Simulation summary

tetragonal MgScCu₂ in P4/mmm, no. 123; DFT-PBEsol; DOS near EF (about ±0.2 eV): 0.557 states/eV per atom; mean Fermi velocity ⟨vF⟩: 5.617 10⁵ m/s; Voigt–Reuss–Hill shear modulus: 39.68 GPa; Hill-averaged Young's modulus: 102.2 GPa; single-crystal elastic constant C11: 108.6 GPa; single-crystal elastic constant C12: 66.66 GPa
TaVTi4Ga2 in I4/mmm, +2% biaxial strain in the (001) plane; DFT-HSE06 (remark: doubtful); min. optical phonon freq. at Γ (imag. as negative): 43.28 cm^-1
monoclinic Li₂PbBr₄ in C2/m, no. 12; AM05; one-third of the trace of the high-frequency dielectric tensor: 3.657; n_avg (long-wavelength limit, mean over directions): 1.912
Ga3AlP2Sb2 in P3m1, -2% uniaxial strain along [11-20]; DFT-r2SCAN; average volume per atom: 24 Å³ per atom
monoclinic BaHBrCl in Pm, no. 6; TM; average volume per atom: 26 Å³ per atom
tetragonal Cu₂InAlS₄ in I4̄, no. 82; DFT-HSE06; length of lattice vector a: 5.446 angstrom; unit cell dimension c: 10.83 angstrom; calculated density: 4.107 g cm⁻³; mean NN distance: 2.312 angstrom; average bond length from S to its 4 closest atoms: 2.356 angstrom
rhombohedral PdRuF₆ in R3̄, no. 148; SevenNet-0 (machine-learned potential); Voigt–Reuss–Hill shear modulus: 14.30 GPa; Hill-averaged Young's modulus: 33.51 GPa; single-crystal elastic constant C11: 29.49 GPa; single-crystal elastic constant C12: -0.70 GPa; single-crystal elastic constant C13: 17.72 GPa; single-crystal elastic constant C33: 51.08 GPa
monoclinic Cd₄Hg₂Se₂TeS₃ in C2, no. 5, P = 4 GPa; DFT-HSE06; calculated band gap: 1.2 eV
tetragonal Hf₄RhAu in P4/mmm, no. 123; DFT (LDA); enthalpy of formation: -0.5 eV atom⁻¹
hexagonal LaNi₃Zn₂ in P6/mmm, no. 191; DFT-r2SCAN; DOS near EF (about ±0.2 eV): 0.477 states/eV per atom; unscreened plasma energy averaged over polarisation directions: 4.458 eV; free-carrier plasma energy in the ab plane: 3.433 eV; ħω_p,c: 6.005 eV; orientation-averaged ρλ product: 13.24 10⁻¹⁶ Ω m²; basal-plane ρλ: 18.61 10⁻¹⁶ Ω m²
rhombohedral InGaAl₃P₅ in R3m, no. 160; PET-MAD-S 1.6 (machine-learned potential); min. optical phonon freq. at Γ (imag. as negative): 51.20 cm^-1
zinc-blende aluminum monophosphide in F4̄3m, no. 216, -0.8% (111) biaxial strain; PBEsol on HSE06 bands + SOC; spherically averaged electron mobility μn (300 K): 571.0 cm2/V·s; mean μe in the strained plane at 300 K: 550.6 cm2/V·s; electron mobility perpendicular to the strained plane at 300 K: 611.7 cm2/V·s; directionally averaged hole mobility at 300 K: 131.4 cm2/V·s; in-plane averaged hole mobility μh (strained plane, T = 300 K): 170.5 cm2/V·s; hole mobility perpendicular to the strained plane at 300 K: 53.24 cm2/V·s [measured: unstrained AlP (F-43m): electron mobility 80 cm²/(V s) (295 K, Hall mobility)]
orthorhombic MgScNi in Cmcm, no. 63; DFT-HSE06; calculated band gap: 0.0 eV
orthorhombic Ti₅Pb in Cmmm, no. 65; PET-OMAD-S (machine-learned potential); min. optical phonon freq. at Γ (imag. as negative): 107.1 cm^-1
CsZnTlF4 in I4mm; PET-MAD-S 1.6 (machine-learned potential) (remark: without LO-TO splitting); highest optical phonon frequency at Γ: 407 cm^-1
orthorhombic NbZr₃ in Pmm2, no. 25, in the HfZr₃ lattice; DFT-PBEsol; mean NN distance: 3.015 angstrom; mean distance between the niobium site and the 12 closest atoms: 3.178 angstrom